First-principles data

Measurements on unstrained ZrO2 (tetragonal, P42/nmc) find a band gap of 5.8 eV.
Q: What does HSE06@PBE give for tetragonal ZrO2 (strained +4.5% in shear between [001] and [100])?
A: The calculated band gap is 6.08 eV.

Q: What does DFT (PBEsol) give for Ta4Co6RhCu [Cm] (at 3 GPa)?
A: The calculated band gap is 0.00 eV.

Task: estimate the DFT (PBE) result for Mg3In3Si2 [Pm, monoclinic] (-3.6% (001) biaxial strain, out-of-plane dimension fixed).
Answer: calculated band gap 0.00 eV

Task: estimate the r2SCAN meta-GGA result for a free-standing 2D crystal of SnBiSbTe4.
Answer: calculated band gap 0.90 eV

Task: estimate the PBE+D3(BJ) result for TiMoS4 [P-6m2, hexagonal] (-4.5% (0001) biaxial strain).
Answer: calculated band gap 0.00 eV

Q: What does mBJ give for ordered Hf0.75Zr0.25O2 [P-4m2, tetragonal]?
A: The calculated band gap is 5.52 eV.

Q: What does rev-vdW-DF2 give for W2Sn3S5Se5 [P3m1]?
A: The calculated band gap is 0.00 eV.

Q: What does HSE06 hybrid DFT give for HfNbNO3 [P21, monoclinic]?
A: The calculated band gap is 3.80 eV.

Task: estimate the optB88-vdW result for Hf2Si [I4/mcm, tetragonal].
Answer: calculated band gap 0.00 eV

Measurements on ZnS0.2Se0.8 (P63mc) find a band gap of 2.84 eV (nanostructure, UV-vis absorption edge).
Q: What does DFT (PBEsol) give for ordered ZnS0.2Se0.8 [R3m, rhombohedral]?
A: The calculated band gap is 1.28 eV.

Task: estimate the PBE0@PBE result for YLuO3 [P3m1, trigonal].
Answer: calculated band gap 6.66 eV

Task: estimate the DFT (PBE) result for ordered LiTa0.5Nb0.5S3 [R-3, rhombohedral] ([0001] axis strained uniaxially by -0.5%).
Answer: calculated band gap 0.00 eV